crystal	space group	case	method	remark	result	experiment
Hg4SeTe3	P-4m2	-	DFT-PBEsol	-	softest optical mode frequency at q = 0 (negative if unstable) 15.56 cm^-1	-
strontium digallide (SrGa2)	P6/mmm	-	DFT-PBEsol	-	basal-plane ρλ 16.34 10⁻¹⁶ Ω m²; c-axis resistivity–mean free path product 33.20 10⁻¹⁶ Ω m²	-
cubic barium fluoride	Fm-3m	(111) biaxial strain, ε = -2%	WC	-	V/N 19 A^3/atom	unstrained BaF2 (Fm-3m): volume = 19.86 Å³/atom (diffraction)
scheelite-type calcium molybdate	-	-	PET-OMAD-S (machine-learned potential)	-	V/N 13 A^3/atom	volume = 12.98 Å³/atom (diffraction)
Pt2CuAl	P3m1	-	PET-OMat-S (machine-learned potential)	-	V/N 15 A^3/atom	-
MgCdAg2	P4/mmm	-	DFT-PBEsol	doubtful: the cell and its end members may not have kept one structure	formation energy referenced to the Pm-3m phases of MgAg and CdAg -12.94 meV atom⁻¹	-
TaNbC	P3m1	-	DFT-PBEsol	-	DOS within ~0.2 eV of EF 0.305 states/eV per atom; mean carrier speed at the Fermi energy 3.448 10⁵ m/s; Voigt–Reuss–Hill shear modulus 125.5 GPa; VRH Young's modulus 323.2 GPa; elastic stiffness coefficient c11 463.7 GPa; elastic stiffness coefficient c12 159.0 GPa	-
GaAlN2	R3m	(0001) biaxial strain, ε = +0.8%	DFT (r2SCAN)	-	V/N 11 A^3/atom	-